thortveitite (O7Sc2Si2) (C2/m) | DFT (PBE) | cell parameter a 6.553 Å | cell length b 8.578 Å | c-axis lattice parameter 4.734 Å | density ρ 3.304 g/cm^3 | mean nearest-neighbour distance 1.723 Å | β (conventional cell) 102.9 ° [measured: a = 6.505, b = 8.501, c = 4.68 Å (295 K, powder X-ray diffraction, on the paper's own axes), density 3.39 g/cm³]
trigonal MoS2Te2W (P3m1) | rVV10 | cell parameter a 3.405 Å | c-axis lattice parameter 13.24 Å | density ρ 7.482 g/cm^3 | mean nearest-neighbour distance 2.564 Å
monoclinic HfO8Ti3 (Pm) | DFT (PBEsol) | cell parameter a 6.034 Å | cell length b 3.790 Å | c-axis lattice parameter 9.143 Å | density ρ 3.575 g/cm^3 | mean nearest-neighbour distance 1.855 Å | β (conventional cell) 90.78 °
V3Mo (Fm-3m) | DFT (PBEsol) | cell parameter a 5.995 Å | density ρ 7.670 g/cm^3 | mean nearest-neighbour distance 2.596 Å
AgAl (Pmmn) | DFT (PBE) | cell parameter a 3.098 Å | cell length b 3.932 Å | c-axis lattice parameter 5.529 Å | density ρ 6.649 g/cm^3 | mean nearest-neighbour distance 2.718 Å | shortest Ag–neighbor distance in the first coordination shell 2.718 Å
Sn7Si5 (P3m1) | DFT (PBE) | cell parameter a 4.349 Å | c-axis lattice parameter 21.51 Å | density ρ 4.578 g/cm^3 | mean nearest-neighbour distance 2.609 Å | shortest Si–neighbor distance in the first coordination shell 2.369 Å | maximum first-shell bond length around silicon 2.653 Å
orthorhombic B3MnNiO7 (Cmme) | PBE+U | cell parameter a 7.915 Å | cell length b 11.74 Å | c-axis lattice parameter 4.466 Å
orthorhombic AlAs2In3P2 (Pmm2), +3% biaxial strain in the (001) plane | DFT (PBE) | cell parameter a 4.324 Å | cell length b 4.340 Å | c-axis lattice parameter 11.54 Å | density ρ 4.472 g/cm^3 | mean nearest-neighbour distance 2.572 Å | shortest In–neighbor distance in the first coordination shell 2.606 Å
tetragonal GeSe2 (I-42d), +4.5% uniaxial strain along [001] | DFT (PBE) | cell parameter a 5.892 Å | c-axis lattice parameter 10.09 Å | density ρ 4.374 g/cm^3 | mean nearest-neighbour distance 2.406 Å | shortest Se–neighbor distance in the first coordination shell 2.406 Å | maximum first-shell bond length around selenium 2.406 Å [measured: unstrained GeSe2 (I-42d): a = 5.731, c = 9.691 Å (powder X-ray diffraction); unstrained GeSe2 (amorphous): density 4.16 g/cm³ (293 K)]
tetragonal Br8CdHg3 (P-42m), -2% biaxial strain in the (001) plane | PBE+D3(BJ) | cell parameter a 5.794 Å | c-axis lattice parameter 11.76 Å | density ρ 5.695 g/cm^3 | mean nearest-neighbour distance 2.648 Å | shortest Br–neighbor distance in the first coordination shell 2.628 Å | maximum first-shell bond length around bromine 2.663 Å
rhombohedral N7TaV6 (R-3) | r2SCAN meta-GGA | cell parameter a 7.842 Å | c-axis lattice parameter 7.127 Å | density ρ 7.673 g/cm^3 | mean nearest-neighbour distance 1.950 Å
LaAlSi (I41md), +1% biaxial strain in the (001) plane | DFT (PBE) | cell parameter a 4.367 Å | c-axis lattice parameter 14.60 Å | density ρ 4.626 g/cm^3 | mean nearest-neighbour distance 2.717 Å | shortest Al–neighbor distance in the first coordination shell 2.448 Å | maximum first-shell bond length around aluminum 2.493 Å [measured: unstrained LaAlSi (body-centered tetragonal, LaPtGe-type, I41md): a = 4.308, c = 14.662 Å (powder x-ray diffraction)]
orthorhombic GeSi (Pmm2), +1.6% biaxial strain in the (001) plane | DFT (PBE) | cell parameter a 4.024 Å | cell length b 8.054 Å | c-axis lattice parameter 5.521 Å | density ρ 3.738 g/cm^3 | mean nearest-neighbour distance 2.416 Å | shortest Ge–neighbor distance in the first coordination shell 2.427 Å
tetragonal AsBiO4 (I41/a), +1% biaxial strain in the (001) plane | DFT (PBE) | cell parameter a 5.211 Å | c-axis lattice parameter 11.74 Å | density ρ 7.248 g/cm^3 | mean nearest-neighbour distance 1.859 Å | shortest Bi–neighbor distance in the first coordination shell 2.462 Å | maximum first-shell bond length around bismuth 2.530 Å [measured: unstrained AsBiO4 (tetragonal, I41/a): a = 5.08, c = 11.7 Å; unstrained AsBiO4 (tetrarooseveltite, scheelite type, I41/a): density 7.64 g/cm³ (from X-ray cell)]
Na2Mn2PAs (P4mm), spins ferromagnetic | DFT (PBEsol) | cell parameter a 3.755 Å | c-axis lattice parameter 7.143 Å | density ρ 4.315 g/cm^3 | mean nearest-neighbour distance 2.501 Å
Nb3Mo3Al2 (Pmm2), +1.6% uniaxial strain along [100] | r2SCAN meta-GGA | cell parameter a 5.140 Å | cell length b 5.050 Å | c-axis lattice parameter 5.035 Å | density ρ 7.884 g/cm^3 | mean nearest-neighbour distance 2.590 Å | shortest Al–neighbor distance in the first coordination shell 2.806 Å
tetragonal NbO4V (I-4m2), -1.5% uniaxial strain along [001] | DFT (PBE) | cell parameter a 3.900 Å | c-axis lattice parameter 9.697 Å | density ρ 4.680 g/cm^3 | mean nearest-neighbour distance 1.989 Å | shortest O–neighbor distance in the first coordination shell 1.985 Å | maximum first-shell bond length around oxygen 2.051 Å
orthorhombic AlGa3Sb4 (Pmm2) | DFT-LDA | cell parameter a 4.298 Å | cell length b 8.604 Å | c-axis lattice parameter 6.066 Å | density ρ 5.354 g/cm^3 | mean nearest-neighbour distance 2.627 Å
rhombohedral MnPSe3 (R-3) | rev-vdW-DF2 | cell parameter a 6.342 Å | c-axis lattice parameter 19.72 Å | density ρ 4.682 g/cm^3 | mean nearest-neighbour distance 2.319 Å | shortest P–neighbor distance in the first coordination shell 2.227 Å | maximum first-shell bond length around phosphorus 2.236 Å [measured: a = 6.38, c = 20.023 Å (295 K, powder X-ray diffraction)]
trigonal Ga4SSe3 (P3m1), -2.4% biaxial strain in the (0001) plane | PBE+D3(BJ) | cell parameter a 3.639 Å | c-axis lattice parameter 15.95 Å | density ρ 4.973 g/cm^3 | mean nearest-neighbour distance 2.418 Å | shortest Ga–neighbor distance in the first coordination shell 2.357 Å | maximum first-shell bond length around gallium 2.442 Å
cubic Co7Ge6Ti4 (Im-3m) | DFT (PBE) | cell parameter a 7.658 Å | density ρ 7.690 g/cm^3 | mean nearest-neighbour distance 2.466 Å | shortest Co–neighbor distance in the first coordination shell 2.391 Å | maximum first-shell bond length around cobalt 2.396 Å
orthorhombic MnO6RbV (Imma), +2.25% biaxial strain in the (100) plane | DFT-LDA | cell parameter a 6.641 Å | cell length b 7.046 Å | c-axis lattice parameter 9.836 Å | density ρ 4.147 g/cm^3 | mean nearest-neighbour distance 1.939 Å | shortest Mn–neighbor distance in the first coordination shell 1.747 Å
trigonal Nb2SSe2Te (P3m1), +0.5% biaxial strain in the (0001) plane | PBE+D3(BJ) | cell parameter a 3.457 Å | c-axis lattice parameter 12.58 Å | density ρ 6.420 g/cm^3 | mean nearest-neighbour distance 2.583 Å | shortest Nb–neighbor distance in the first coordination shell 2.447 Å | maximum first-shell bond length around niobium 2.603 Å
trigonal MoSSe3Ta (P3m1), -0.5% biaxial strain in the (0001) plane | PBE+D3(BJ) | cell parameter a 3.306 Å | c-axis lattice parameter 12.51 Å | density ρ 7.657 g/cm^3 | mean nearest-neighbour distance 2.515 Å | shortest Ta–neighbor distance in the first coordination shell 2.453 Å | maximum first-shell bond length around tantalum 2.585 Å
monoclinic SSn2Te3 (Cm) | r2SCAN+D3(BJ) | cell parameter a 26.78 Å | cell length b 3.989 Å | c-axis lattice parameter 6.955 Å | density ρ 6.016 g/cm^3 | mean nearest-neighbour distance 2.787 Å | β (conventional cell) 104.2 °
Sr2HfTiO6 (P4/mmm), +1% biaxial strain in the (001) plane | DFT (PBEsol) | cell parameter a 5.696 Å | c-axis lattice parameter 4.000 Å | density ρ 6.367 g/cm^3 | mean nearest-neighbour distance 2.149 Å | shortest O–neighbor distance in the first coordination shell 1.962 Å | maximum first-shell bond length around oxygen 2.066 Å
tetragonal CaO6PbTi2 (P4/mmm) | DFT (PBE) | cell parameter a 3.925 Å | c-axis lattice parameter 7.863 Å | density ρ 6.018 g/cm^3 | mean nearest-neighbour distance 2.112 Å
tetragonal O6PbSrTi2 (I-42m), +2.25% biaxial strain in the (110) plane | DFT (PBE) | cell parameter a 5.608 Å | c-axis lattice parameter 8.105 Å | density ρ 6.343 g/cm^3 | mean nearest-neighbour distance 2.128 Å | shortest Ti–neighbor distance in the first coordination shell 1.953 Å | maximum first-shell bond length around titanium 2.035 Å
trigonal Ag4Au3In5 (P3m1), -1% biaxial strain in the (0001) plane | PBE+D3(BJ) | cell parameter a 3.055 Å | c-axis lattice parameter 29.74 Å | density ρ 11.03 g/cm^3 | mean nearest-neighbour distance 2.927 Å | shortest Ag–neighbor distance in the first coordination shell 2.835 Å | maximum first-shell bond length around silver 3.055 Å
monoclinic GeLiMnO4 (P21/m) | PBE+U | cell parameter a 5.030 Å | cell length b 6.352 Å | c-axis lattice parameter 5.081 Å | β (conventional cell) 111.8 °
β-O2Sb (C2/c), +0.8% uniaxial strain along [001] | DFT (PBEsol) | cell parameter a 12.04 Å | cell length b 4.860 Å | c-axis lattice parameter 5.439 Å | density ρ 6.632 g/cm^3 | mean nearest-neighbour distance 2.008 Å | shortest Sb–neighbor distance in the first coordination shell 1.990 Å [measured: O2Sb (C2/c): a = 12.057, b = 4.835, c = 5.384 Å (single crystal, single-crystal X-ray diffraction, on the paper's own axes); unstrained O2Sb (cervantite, Pna21): density 6.641 g/cm³ (X-ray density)]
Al4GaP4Sb (Cm) | DFT (PBE) | cell parameter a 20.77 Å | cell length b 3.992 Å | c-axis lattice parameter 5.630 Å | density ρ 3.128 g/cm^3 | mean nearest-neighbour distance 2.411 Å | β (conventional cell) 105.7 °